silver mercury tin selenide Ag₂HgSnSe₄ (I4̄2m, No. 121) by r2SCAN+rVV10 → formation energy -0.26 eV per atom
Ge2SSe3 (Pmn21) by rev-vdW-DF2 → formation energy -0.18 eV per atom
Co₂NiSn₄ intermetallic (R3̄m, No. 166) by HSE06 → formation energy 0.09 eV per atom
titanium ruthenium boride Ti₂RuB₂ (P4/mbm, No. 127) by TPSS → formation energy -0.92 eV per atom
Zn₂PAt (I4̄2d, No. 122) by r2SCAN → formation energy -0.48 eV per atom
LaIrNi intermetallic (P6̄m2, No. 187) by BLYP → formation energy -0.75 eV per atom
TaTi5C3 (P31m) by SG4 → formation energy -0.66 eV per atom
Sc₃Se₂SF₃ (R32, No. 155) by r2SCAN → formation energy -2.85 eV per atom
La₂Rh intermetallic (Pnnm, No. 58) by BLYP → formation energy -0.71 eV per atom
TiAuAl2 (P4/mmm) by PBEsol → formation energy -0.55 eV per atom
ScYIr₄ intermetallic (F4̄3m, No. 216) by HSE06 → formation energy -0.85 eV per atom
W₂Si₃C₅ (R3m, No. 160) by r2SCAN → formation energy 0.05 eV per atom
Zn₂SiO₄ (Imma, No. 74) by LDA (remark: doubtful: it includes the strain energy of another functional's geometry) → formation energy -2.24 eV per atom [experiment: Zn2SiO4 (R-3): formation enthalpy = -1643 kJ/mol (298 K, Kubaschewski's thermochemical tables)]
ordered In₀.₂Ga₀.₈Sb (Imm2, No. 44) by GAM → formation energy -0.15 eV per atom
LiZnAsO4 (I-4) by PBEsol → formation energy -1.63 eV per atom
SrMgIn₄Pd₂ intermetallic (Immm, No. 71) by PBEsol → formation energy -0.53 eV per atom
AuBPAs (Pmm2, No. 25) by PBEsol → formation energy -0.06 eV per atom
Mg6ZnSe3Te4 (R3m) by PBEsol → formation energy -0.91 eV per atom
Bi2InSbTe6 (Cm) by SevenNet-0 (machine-learned potential) (remark: doubtful: it includes the strain energy of another functional's geometry) → formation energy -0.25 eV per atom
BaSrS2O8 (P-3m1) by PBEsol → formation energy -2.30 eV per atom
PbBeSnTe3 (Imm2) by LDA (remark: doubtful: it includes the strain energy of another functional's geometry) → formation energy -0.10 eV per atom
TiNb3C4 (Pm-3m) by SevenNet-0 (machine-learned potential) → formation energy -0.64 eV per atom
Zn3Ga (I4/mmm) by PET-OMAD-S (machine-learned potential) → formation energy 0.04 eV per atom
Nb3TiRh2 (P4mm) by r2SCAN+SOC → formation energy -0.35 eV per atom